First-principles data

crystal; space group; theory; remark; net moment [μB per atom]; measured
yttrium manganate; P6₃cm, #185; DFT (PBE); in its own antiferromagnetic order; 0.0; YMnO3 (hexagonal, P63cm): saturation moment per atom 0.04 μB (in a saturating field, average per Mn over oxygen-deficient strained film on Al2O3 with coexisting ferromagnetic and antiferromagnetic regions, SQUID magnetometry)
FeB-type manganese monoboride; Pnma, #62; revPBE; -; 0.9; saturation moment per atom 0.9153 μB (polycrystal, 96.2% dense, 5 K, SQUID magnetometry)
Be3Mn4Si3O12S; P-43n; vdW-DF3-opt2; in its own antiferromagnetic order; 0.0; -
gamma-tungsten oxide (W₁₈O₄₉); -; PBE+U; -; 0.1; -
FePS3; C2/m; BLYP; "it relaxed far from the starting structure; in its own antiferromagnetic order"; 0.0; -
C15 Fe₂Y; -; r2SCANh; -; 1.3; saturation moment per atom 0.967 μB (0 K)
ZnMn2O4; I41/amd; rev-vdW-DF2; in its own antiferromagnetic order; 0.0; -
NiSO4; Cmcm; HSE06 hybrid DFT; in its own antiferromagnetic order; 0.0; -
GdIn3; Pm-3m; HSEsol; in its own antiferromagnetic order; 0.0; -
AlSc₂; P6₃/mmc, #194; rev-vdW-DF2; -; 0.0; -
cubic Laves phase Pt₂Tm; -; optB86b-vdW; 4f moments left out; 0.0; -
almandine (Al₂Fe₃Si₃O₁₂); -; r2SCANh; -; 0.2; -
NiNb2O6; Pbcn; BLYP; -; 0.2; -
Cr5Ge3; I4/mcm; revTPSS; in its own antiferromagnetic order; 0.0; -
brownmillerite dicalcium ferrite; -; vdW-DF2; in its own antiferromagnetic order; 0.0; -
iron(III) selenite; P6₃/m, #176; vdW-DF-cx; in its own antiferromagnetic order; 0.0; -
chromic oxide; R3̄c, #167; LAK; in its own antiferromagnetic order; 0.0; -
Fe₂Ta; P6₃/mmc, #194; PBE0; -; 1.6; -
tetragonal CeC2; I4/mmm; HSE06+D3; in its own antiferromagnetic order; 0.0; -
neodymium ferrite; Pnma, #62; PBE0; "in its own antiferromagnetic order; 4f moments left out"; 0.0; -
cubic Laves phase Mo₂Zr; -; OFR2; -; 0.0; -
sursassite (Mn₂Al₃Si₃O₁₄H₃); -; DFT-LDA; in its own antiferromagnetic order; 0.0; -
cubic cobaltous oxide; Fm3̄m, #225; r2SCAN+rVV10; in its own antiferromagnetic order; 0.0; -
CuYb₂BaO₅; Pnma, #62; HSE06 hybrid DFT; in its own antiferromagnetic order; 0.0; -